PBEsol predicts that FeCoNi intermetallic (space group No. 156) has a magnetic moment per atom of 1.6 μ_B/atom. As measured, Fe0.3333Co0.3333Ni0.3333 (alloy, Fm-3m) has a saturation moment per atom of 1.7 μB (5 K, SQUID magnetometry).

HSEsol gives TiMo3C4 (titanium molybdenum carbide) (space group No. 187) a magnetic moment per atom of 0.1 μ_B/atom.

r2SCAN gives L10 NiPd (1 1 0) (space group No. 123) (7.5 Å film) a magnetic moment per atom of 0.6 μ_B/atom.

PBEsol gives ThFe2CSi (1 0 0) (space group No. 63) (7.7 Å film) a magnetic moment per atom of 0.3 μ_B/atom.

PBE predicts that the (11-20) surface of CoAg intermetallic (space group No. 187) (9.3 Å film) has a magnetic moment per atom of 0.9 μ_B/atom.

LDA predicts that a nanosheet of VSnSe4 (vanadium tin selenide) (space group No. 10) (1 layer) has a magnetic moment per atom of 0.1 μ_B/atom.

r2SCAN predicts that TiVO4 (titanium vanadium oxide) (space group No. 26) has a magnetic moment per atom of 0.2 μ_B/atom.

LDA gives RuFe2Ni (space group P4/mmm) a magnetic moment per atom of 1.5 μ_B/atom.

LDA gives manganese phosphide (space group No. 62) a magnetic moment per atom of 0.7 μ_B/atom. Measurements on it find a saturation moment per atom of 0.6 μB (low-temperature saturation value).

rVV10 gives CdFeBr4 (cadmium iron bromide) (space group No. 12) a magnetic moment per atom of 0.7 μ_B/atom.

vdW-DF-cx predicts that the (11-20) surface of NiPt intermetallic (space group No. 187) (6.8 Å film) has a magnetic moment per atom of 0.5 μ_B/atom.

r2SCAN predicts that the (11-20) surface of CoNiCu intermetallic (space group No. 156) (6.2 Å film) has a magnetic moment per atom of 0.9 μ_B/atom.